Simulation summary

GeZrO3 (Amm2) by SevenNet-l3i5 (machine-learned potential) -> formation energy per atom -2.28 eV per atom
Ba3 S2 Sn2 Sr3 (P-4m2) by GGA-PBEsol -> formation energy per atom -1.04 eV per atom
Cu1 H2 K1 O2 (C2) by GGA-PBEsol -> formation energy per atom -1.00 eV per atom
Cu8 O6 V1 (P63cm) by PBE+U -> formation energy per atom -0.77 eV per atom
Ga2 Ge2 Te5 (P-3m1) by DFT-LDA (remark: doubtful: it includes the strain energy of another functional's geometry) -> formation energy per atom -0.07 eV per atom
B1 Co1 Ni1 (Ima2) by BLYP (remark: doubtful) -> formation energy per atom -0.16 eV per atom
Bi3SbSe6 (R3m) by PBE+D3(BJ) -> formation energy per atom -0.37 eV per atom
Ag1 I3 Na2 (P-3m1) by r2SCAN meta-GGA -> formation energy per atom -1.19 eV per atom
Ba1 P2 Pd2 (I4/mmm), C2/m starting geometry by GGA-PBEsol -> formation energy per atom -0.85 eV per atom
Re1 Se4 W1 (P-6m2) by PBE+D3(BJ) -> formation energy per atom -0.32 eV per atom
willemite-II Si3N4 by PET-MAD-S 1.6 (machine-learned potential) -> formation energy per atom -1.21 eV per atom; vs experiment: Si3N4 (P63): formation enthalpy -828 kJ/mol (powder, 298.15 K, fluorine combustion calorimetry)
Au1 Cu2 In1 (F-43m) by SevenNet-l3i5 (machine-learned potential) -> formation energy per atom 0.00 eV per atom
Cl1 Se1 Zn1 (P21/m) by PBE+D3(BJ) -> formation energy per atom -0.70 eV per atom
Mn1 P4 (I4/mmm), input symmetry Immm by GGA-PBEsol (remark: not the ground state) -> formation energy per atom 0.10 eV per atom
As1 Nb4 P3 (C2) by SevenNet-0 (machine-learned potential) -> formation energy per atom -0.87 eV per atom
Ga1 In1 P2 (P3m1), P3m1 site ordering, fraction of unlike pairs = 38% by r2SCAN meta-GGA (remark: doubtful: it includes the strain energy of another functional's geometry) -> formation energy per atom -0.39 eV per atom
Mo1 O12 W3 (I4mm) by PW91 (remark: doubtful: it includes the strain energy of another functional's geometry) -> formation energy per atom -2.16 eV per atom
Ga1 In3 N4 (P-43m) by GGA-PBEsol -> formation energy per atom -0.15 eV per atom
Bi7 Ge1 Zr4 (Pm) by DFT-LDA (remark: doubtful: it includes the strain energy of another functional's geometry) -> formation energy per atom -0.38 eV per atom
Co2 Fe3 Pd1 (P4/mmm) by revPBE (remark: doubtful: it includes the strain energy of another functional's geometry) -> formation energy per atom -0.07 eV per atom
Al1 Cu2 Ni2 (I4/mmm) by SevenNet-l3i5 (machine-learned potential) (remark: doubtful: it relaxed to a cell whose proportions differ from the given one's by over 8%) -> formation energy per atom -0.26 eV per atom
Al1 As1 In1 P1 (R3m) by PET-OMAD-S (machine-learned potential) -> formation energy per atom -0.33 eV per atom
NbTaC2 (R-3m) by PET-OMAD-S (machine-learned potential) -> formation energy per atom -0.66 eV per atom
N4 Nb1 Ta3 (C2/m) by SCAN (remark: doubtful: it includes the strain energy of another functional's geometry) -> formation energy per atom -1.19 eV per atom
Ge1 O4 Sn2 Zn1 (P4mm) by SevenNet-0 (machine-learned potential) (remark: doubtful: it includes the strain energy of another functional's geometry) -> formation energy per atom -1.19 eV per atom
Ga2AlP3 (Cmc21), Cmc21 order with 56% unlike pairs by r2SCAN meta-GGA (remark: doubtful: it includes the strain energy of another functional's geometry) -> formation energy per atom -0.58 eV per atom
Cr1 K1 O3 Sb1 (Imm2) by GGA-PBE (remark: doubtful: it includes the strain energy of another functional's geometry) -> formation energy per atom -1.11 eV per atom
Mo1 Se4 W1 (Pmma) by r2SCAN+rVV10 (remark: doubtful: it includes the strain energy of another functional's geometry) -> formation energy per atom -0.68 eV per atom
P3 V2 W1 (P-62c) by r2SCAN meta-GGA (remark: doubtful) -> formation energy per atom -0.75 eV per atom
Bi1 Nb1 Se4 (Cmmm) by AM05 -> formation energy per atom -0.31 eV per atom
Al5 As1 P4 (Imm2) by PBE+D3(BJ) -> formation energy per atom -0.59 eV per atom
Li3TaNb2O9 (Cm) by DFT-LDA -> formation energy per atom -2.92 eV per atom